Computed values

| Crystal | Space group | Case | Method | Result | experimental value |
|---|---|---|---|---|---|
| TiZrN2 | P4/mmm | (110) facet, 6.6-Å-thick slab | LDA (VWN) | DOS within ~0.2 eV of EF 0.436 states/eV per atom | - |
| Co3Sn2S2 | R-3m | Sb substituting for Sn (8-fold site), 25% Sb | r2SCAN | theoretical HOMO-LUMO gap 0.000 eV | - |
| Nowotny–Juza ZnLiN | - | neutral V_N, 48-atom cell, chemical potentials of the pure elements | PBE | ΔEf 2.5 eV | - |
| tuite (Ca3P2O8) | - | - | r2SCAN | CBM effective mass 1.47 m₀ | - |
| zinc-blende AlP | F-43m | (110) facet, 9.7-Å-thick slab | SCAN | theoretical smallest valence-to-conduction band gap at the same k-point 1.560 eV | bulk AlP (F-43m): smallest direct gap = 3.6 eV (298 K) |
| Si3C2 | R-3m | B_C (site 2 of 2), site fraction 1/16 | PBE | DOS within ~0.4 eV of EF 0.101 states/eV per atom | - |
| Zr2S3Te | P3m1 | P_S (site 1 of 3), doped with 16.7% phosphorus, biaxially strained by +3% in the ordered crystal's own (0001) plane | SCAN | DOS within ~0.4 eV of EF 0.454 states/eV per atom | - |
| CaF2-type CoSi2 | - | (110) facet, 9.4-Å-thick slab | revPBE | work function Φ 4.8 eV | CoSi2 (Fm-3m): work function = 4.4 eV |
| In2CuPS2 | I-4m2 | (100) facet, 8.0-Å-thick slab | HSE06 | ionisation energy 5.2 eV | - |
| cubic BaF2 | Fm-3m | (111) facet, 10.9-Å-thick slab | PBE | theoretical smallest valence-to-conduction band gap at the same k-point 6.105 eV | bulk BaF2 (fluorite, Fm-3m): smallest direct gap = 11.0 eV (single crystal, Γ15-Γ1 interband transition, above exciton peak, reflection spectra) |
| CoPtNi | P3m1 | neutral Co-on-Ni antisite, 27-atom cell, from the pure elements | MACE-MPA-0 (machine-learned potential) | ΔEf 0.0 eV | - |
| Ga | Fm-3m | - | PBE | V/N 19 A^3/atom | Ga (Cmcm): volume = 18.63 Å³/atom (220 K, diffraction) |